Simulation summary

## N-phase sodium niobate
DD-r²SCANH with spin-orbit coupling results
computed energy band gap: 4.97 eV
experiment: NaNbO3 (orthorhombic perovskite, Pbcm): band gap 3.45 eV

## elpasolite cesium silver bismuth chloride
HSE06+D3 results
computed energy band gap: 2.80 eV
experiment: band gap 2.77 eV (elpasolite (double perovskite), powder, indirect)

## ilmenite cadmium metastannate
HSE results
computed energy band gap: 2.79 eV
experiment: band gap 3.07 eV (ilmenite)

## Cs₂Te₂S (Cc)
DD-RSH-CAM with spin-orbit coupling results
computed energy band gap: 1.86 eV

## Ba2HfSe4 (I4/mmm)
HSE results
computed energy band gap: 1.16 eV

## Ga₂CaI₄ (C2/m)
DD-RSH-CAM with spin-orbit coupling results
computed energy band gap: 2.83 eV

## Al₃BeHfSc (R3̄m)
r²SCAN results
computed energy band gap: 0.00 eV

## ZnK₄O₂S (Cmmm)
HSE results
computed energy band gap: 3.02 eV

## TaHfB₃ (Cmcm)
r²SCAN results
computed energy band gap: 0.00 eV

## grumiplucite (HgBi₂S₄) (C2/m)
HSE results
computed energy band gap: 1.76 eV
experiment: band gap 1.41 eV (powder, diffuse reflectance)

## Lu₂OBrCl₅ (Cm)
r²SCAN+D4 results
computed energy band gap: 2.91 eV

## BiAlPo (R3̄m)
HSE results
computed energy band gap: 0.00 eV

## cubic barium zirconate
DD-RSH-CAM with spin-orbit coupling results
computed energy band gap: 5.87 eV
experiment: band gap 5.3 eV (cubic perovskite)

## CuSe₂Cl (P2₁/c)
HSE results
computed energy band gap: 1.54 eV
experiment: band gap 1.45 eV

## TeIBr (Pnma)
optB86b-vdW results
computed energy band gap: 0.73 eV

## orthorhombic thallium(I) fluoride (Pbcm)
rev-vdW-DF2 results
computed energy band gap: 2.98 eV